DFT results

Crystal; Symmetry; Case; Theory; Remark; Result; expt.
CdPb2SeTe2; I-4m2, No. 119; -; HSEsol; -; theoretical minimum direct band gap 1.421 eV; -
Lu2PbCl2; R-3m, No. 166; -; HSE06+D3(BJ); -; mean atomic volume 26.6 Å^3/atom; -
ordered Mg0.25Cd0.25Zn0.5O; R3m, No. 160; -; hybrid DFT (HSE06); -; theoretical E_gap 1.85 eV; -
Au2AgPdIn2; P-4m2, No. 115; -; r2SCAN+rVV10; -; D(E) averaged from about 0.2 eV below to about 0.2 eV above E_F 0.374 states/eV per atom; -
CaZn3O4; R3m, No. 160; -; mBJ; -; conduction-band effective mass 0.41 mₑ; -
MgTl2SeSTe2; P1, No. 1; -; DFT-PBEsol; -; lowest zone-center optical phonon frequency (negative if imaginary) 39.76 cm⁻¹; -
Pb3Si2C3; Fmm2, No. 42; -; PET-MAD-S 1.6 (machine-learned potential); -; lowest zone-center optical phonon frequency (negative if imaginary) -157.2 cm⁻¹; -
orthorhombic NiGe; -; [010] axis strained uniaxially by +1.5%; SevenNet-0 (machine-learned potential); -; "strain energy 0.426 meV/atom; axial stress under uniaxial loading (tensile positive) 0.698 GPa"; -
CdIn2O4; P-42m, No. 111; -; DFT-PBEsol; -; mean atomic volume 17.4 Å^3/atom; CdIn2O4 (Fd-3m): volume = 13.75 Å³/atom (diffraction)
Ga2AlBP4; Amm2, No. 38; [010] axis strained uniaxially by -4.5%; DFT-PBEsol; -; "strain energy 19.99 meV/atom; axial stress under uniaxial loading (tensile positive) -8.045 GPa"; -
MgLaScCd; F-43m, No. 216; -; DFT-PBEsol; without LO-TO splitting; highest phonon wavenumber at q = 0 (without LO–TO splitting) 213 cm⁻¹; -
C3ClN; P21/m, No. 11; -; r2SCAN+D3(BJ); -; conduction-band effective mass 1.18 mₑ; -
ordered SnSSe0.5Te0.5; P3m1, No. 156; -; r2SCAN+rVV10; -; D(E) averaged from about 0.2 eV below to about 0.2 eV above E_F 0.209 states/eV per atom; -
Lu4Pd3PtBi4; P-43m, No. 215; -; PET-OMat-S (machine-learned potential); without LO-TO splitting; highest phonon wavenumber at q = 0 (without LO–TO splitting) 140 cm⁻¹; -
Cd3BeSeTe3; Pmm2, No. 25; -; ωB97X; -; theoretical E_gap 5.82 eV; -
Cu2SnBr6; R-3, No. 148; under 4 GPa pressure; DD-RSH-CAM; -; theoretical E_gap 2.67 eV; -
Na2MoO2Te2; C2/c, No. 15; -; hybrid DFT (HSE06); -; bulk modulus K 12 GPa; -
VW2N3; R32; -; MS-PBEl; -; mean atomic volume 9.7 Å^3/atom; -
GaSc2Al3N6; P3m1, No. 156; -; hybrid DFT (HSE06); -; theoretical minimum direct band gap 2.578 eV; -
NbTiMo4; Cmm2, No. 35; -; DFT (r2SCAN); -; lowest zone-center optical phonon frequency (negative if imaginary) 69.22 cm⁻¹; -
AlB4N4P; R3m; -; PET-MAD-S 1.6 (machine-learned potential); -; formation energy per atom -0.79 eV per atom; -
SnHgSe2; P63mc, No. 186; -; rVV10; -; mean atomic volume 30.9 Å^3/atom; -
ordered CoAlSn0.5Si0.5; Imma, No. 74; -; DFT (r2SCAN); -; magnetic moment 0.19 μB/atom; -
YNiP2; I-4m2, No. 119; -; PBEsol+DMFT; -; "largest long-lived d-shell local moment in the paramagnetic state 0.030 μ_B; largest equal-time local magnetic moment of any d shell 0.983 μ_B; quasiparticle mass enhancement 1.072"; -
Ti4NbC4; I4/m, No. 87; -; DFT (r2SCAN); without LO-TO splitting; highest phonon wavenumber at q = 0 (without LO–TO splitting) 671 cm⁻¹; -
MgMnPd4Au2N2; I4/mmm, No. 139; -; DFT (r2SCAN); not the ground state; theoretical E_gap 0.00 eV; -
HfTiTa6Si4; Amm2; -; DFT-PBEsol; -; mean atomic volume 16.0 Å^3/atom; -
Mg3ZnSi4O12; C2; -; DFT (r2SCAN); -; "mean electronic dielectric constant ε_∞ 2.362; mean long-wavelength refractive index 1.537"; -
Sn4S7O; P1, No. 1; -; DFT-PBEsol; -; bulk modulus K 13 GPa; -
Hf3S4Te2; C2/m, No. 12; biaxial ε_∥ = -1%, (100) plane; HISS; -; D(E) averaged from about 0.2 eV below to about 0.2 eV above E_F 0.043 states/eV per atom; -
BeTe; P-3m1, No. 164; -; DFT (LDA); -; mean atomic volume 22.1 Å^3/atom; -
CdHg2Zn2Te5; R3m; -; DFT (r2SCAN); without LO-TO splitting; highest phonon wavenumber at q = 0 (without LO–TO splitting) 182 cm⁻¹; -